Calculated properties

compound  symmetry  theory  remark  calculated E_gap [eV]  experiment
Ra2MgMoO6  Fm-3m  DD-r2SCANH with spin-orbit coupling  -  4.14  -
SnCu3S4  No. 121  r2SCAN  -  0.00  SnCu3S4 (tetragonal, I-42m): optical gap = 1.35 eV (spray pyrolysis film, optical absorption)
BOI  No. 62  an optimally tuned hybrid with spin-orbit coupling  -  5.53  -
TiAl2La2CaO9  No. 158  r2SCAN  -  3.57  -
Ca3Au4B2F32  No. 143  HSE06  -  4.23  -
Mn2Hg29Li4Se32  No. 35  r2SCAN+rVV10  -  0.00  -
Th2SiO6  C2/c  HSE06  -  6.07  -
InGa3As4  I-42m  HSE06+D3  -  1.25  In0.25Ga0.75As (alloy, F-43m): band gap = 1.18 eV (film, strained on GaAs, optical measurement)
rubidium tetraselenotungstate (Rb2WSe4)  No. 62  HSE06  -  2.14  -
half-Heusler titanium cobalt antimonide  -  HSE06  -  1.42  -
MgSrTe2  No. 140  r2SCAN+rVV10  -  1.84  -
InAt  Fm-3m  HSE06  -  1.31  -
chalcopyrite silver aluminum ditelluride  -  HSE06  -  2.12  band gap = 2.35 eV
Ir2Al2La3SrO12  No. 1  r2SCAN  -  0.00  -
In8Zn4Cd2PbSe20  No. 1  HSE06  -  1.20  -
Cu6HfWTe4Se4  F-43m  HSE06  -  1.41  -
potassium bismuthate (KBiO3)  No. 148  HSE06  -  2.77  KBiO3 (phase not stated): band gap = 2.04 eV
KGaSe2  I4/mcm  HSE06  -  3.06  -
Hf2GeTe2  No. 62  r2SCAN+D4  -  0.00  -
TaAg3Te4  No. 215  G0W0 with spin-orbit coupling  -  2.03  -
IrTbSe3  No. 63  HSE06  4f levels left out  0.73  -
MoO3  P63/m  G0W0 with spin-orbit coupling  -  5.04  MoO3 (orthorhombic alpha-MoO3, Pnma): band gap = 3.2 eV
CaSr2Li2Na2Si2N6  No. 1  HSE06  -  3.02  -
Ga2Ba6O9  No. 87  HSE06  -  4.28  -